Formula & Space group & System & Method & Remark & Result & measured \\
\hline
BiTiO3 & Pm-3m & - & r2SCAN & - & volume 12.3 Å³ per atom & - \\
trigonal Al$_{2}$NP & P3m1 & - & r2SCAN & - & volume 14.9 Å³ per atom & - \\
rhombohedral Ag$_{3}$Br$_{2}$Cl$_{2}$Cu & R-3m & - & GFN1-xTB (tight binding) & - & elastic constant C33 82.38 GPa; elastic constant C44 19.51 GPa & - \\
β-HgS & F-43m & - & PBE+D4 & without LO-TO splitting & highest zone-center phonon frequency 167 cm⁻¹ & HgS (F-43m): highest zone-centre phonon = 177 cm⁻¹ (film, optical spectra) \\
La2ScAlO6 & I4/m & +2% uniaxial strain along [100], other dimensions held & MACE-MPA-0 (machine-learned potential) & - & energy relative to the unstrained cell 4.115 meV/atom; uniaxial stress, positive in tension 5.282 GPa & - \\
HfSSe & - & sheet, +1.6% uniaxial strain along a shortest lattice vector & PBE & - & calculated smallest direct gap 1.466 eV & - \\
tetragonal KMgN$_{2}$Y & P-4m2 & at 3 GPa & LDA & - & calculated smallest direct gap 1.836 eV & - \\
rhombohedral GeMnO$_{3}$ & R-3 & - & rev-vdW-DF2 & - & largest spin moment on one atom 2.674 μB & GeMnO3 (orthorhombic, Pbca): ordered moment = 4.37 μB (for Mn, 1.1 K, Mn I site) \\
CdI2-type platinum(IV) selenide & - & -2.4% uniaxial strain along [1-100] & r2SCAN+D3(BJ)-ATM & doubtful: it relaxed to a cell whose proportions differ from the given one's by over 8% & energy relative to the unstrained cell 4.605 meV/atom; uniaxial stress, positive in tension -2.843 GPa & - \\
tetragonal Li$_{2}$NbO$_{6}$Ta & P4mm & - & PBE & - & bulk modulus 118 GPa & - \\
tetragonal ZnIn$_{2}$Se$_{4}$ (zinc indium selenide) & I-4 & +2% biaxial strain in the (001) plane & PBEsol & - & energy relative to the unstrained cell 3.133 meV/atom; mean in-plane stress, positive in tension 0.917 GPa & - \\
Sc2InAlN4 & P2/m & -1% biaxial strain in the (010) plane & PBE & - & lattice constant a 5.349 Å; lattice constant b 3.205 Å; lattice constant c 5.465 Å; density 5.412 g/cm³; mean distance to the nearest neighbour 2.173 Å; shortest distance from N to its first shell of neighbours 2.116 Å & - \\
orthorhombic Ge$_{3}$Si$_{2}$Sn & Imm2 & - & r2SCAN & - & lowest optical phonon at the zone centre (negative if imaginary) 73.40 cm⁻¹ & - \\
orthorhombic LiO$_{4}$Ti$_{3}$ & Cmmm & - & PBE & - & density of states within about 0.2 eV of the Fermi level 0.459 states/eV per atom & - \\
trigonal Fe$_{5}$Pd & P-3m1 & on the lattice of Fe5Ni & PBEsol & - & density of states within about 0.2 eV of the Fermi level 1.273 states/eV per atom; spin polarisation near the Fermi level -57.21 %; largest spin moment on one atom 2.687 μB & - \\
rhombohedral ClMg$_{2}$P & R3m & - & MACE-MPA-0 (machine-learned potential) & - & elastic constant C44 6.52 GPa & - \\